Calculated properties

Q: What does r2SCAN give for MgPdH in P213?
A: The net magnetization is 0.0 μ_B/atom.

Q: What does r2SCAN give for hexagonal BeWN₂ in P6̄m2?
A: The net magnetization is 0.0 μ_B/atom.

Q: What does r²SCAN+rVV10 give for orthorhombic Na₂LiAlF₆ in Ibca?
A: The calculated direct band gap is 7.40 eV.

Task: estimate the HSE06 result for orthorhombic Ba₂ZnS₃ in Pnma.
Answer: calculated E_gap 3.0 eV
In experiments on it, the band gap is 3.18 eV (powder, optical absorption spectrum).

Q: What does r2SCAN give for LuPtSi in I41md?
A: The calculated density is 11.48 g cm⁻³, the E_hull (compound itself excluded from the hull) is 69 meV/atom, the crystal binding energy relative to isolated atoms is 6.09 eV/atom and the D(E_F) is 0.45 per eV per atom.

Task: estimate the a learned potential, harmonic, on a structure that the potential relaxed and DFT didn't result for tetragonal NaBe₄P₃ in P4/mmm (element: Na).
Answer: minimum optical mode frequency at Γ from a machine-learning force field (MLFF, imaginary modes negative) 70 cm^-1, ω_max(Γ) (MLIP, no LO-TO splitting) 639 cm^-1, phonon ω_min over cell-doubling q (ML potential, < 0 if imaginary) -25 cm^-1, frequency of the most unstable phonon mode with a machine-learned interatomic potential (negative, or 0 if all modes are stable) -25 cm^-1 and maximum phonon frequency (machine-learning potential) 683 cm^-1

Task: estimate the r2SCAN result for monoclinic NaAlTi₃O₈ in Cm.
Answer: V/N 11 Å^3/atom

Task: estimate the r2SCAN result for hexagonal Ca₃Rh(CN)₃ in P6₃/m (temperature: 300).
Answer: cutoff MFP giving half of the total lattice thermal conductivity at 300 K by the BTE with the r2SCAN meta-GGA 15.8 nm

Q: What does HSE06 give for cubic rhenium sulfide selenide in F4̄3m?
A: The calculated direct band gap is 1.64 eV.
In the lab, ReSeS (alloy, P-1) shows an optical gap of 1.39 eV (exciton peak in optical absorption).

Task: estimate the r²SCAN+D4 result for triclinic (HF)₃(NF₃) in P1.
Answer: V/N 12 Å^3/atom

Task: estimate the r2SCAN result for monoclinic Zn₃In₂Ge₃N₈ in Pc.
Answer: low-frequency dielectric constant 11

Task: estimate the phonons alone in PBEsol, at 300 K result for cubic CaPtGe in P2₁3.
Answer: electronic mean free path ℓ at T = 300 K 9.7 nm